According to optB88-vdW, Cu7Ag (space group P-6m2) has a volume of 12.7 Å³/atom. At the PBEsol level, SrPdSi2Ge (space group C2) shows a volume of 18.8 Å³/atom. According to PET-OMAD-S (machine-learned potential), GaO (space group Imm2) has a volume of 15.4 Å³/atom. At the r2SCAN-L level, Ga3BP4 (space group Amm2) shows a volume of 19.0 Å³/atom. According to PET-OMat-S (machine-learned potential), Ti3Sn2N5 (titanium tin nitride) (space group C2/m) has a volume of 12.6 Å³/atom. According to SevenNet-0+D3(BJ) (machine-learned potential), BaAl2O4 (space group C2) has a volume of 15.1 Å³/atom. When BaAl2O4 (P6322) is measured, the volume is 14.82 Å³/atom (diffraction). According to PET-OMat-S (machine-learned potential), CdZn3Te4 (cadmium zinc telluride) (space group Pmm2) has a volume of 31.1 Å³/atom. At the SevenNet-0 (machine-learned potential) level, Ag2HgSiOSe3 (space group Cm) shows a volume of 24.4 Å³/atom. At the LDA level, NbO2I (space group Pnma) shows a volume of 18.3 Å³/atom. According to LDA, Zr2AuGe2 (zirconium gold germanide) (space group P4/mbm) has a volume of 17.5 Å³/atom. According to r2SCAN, Ta9Nb2 intermetallic (space group C2/m) has a volume of 18.1 Å³/atom. According to r2SCAN, BaPtIn3 intermetallic (space group P4/nmm) has a volume of 27.0 Å³/atom.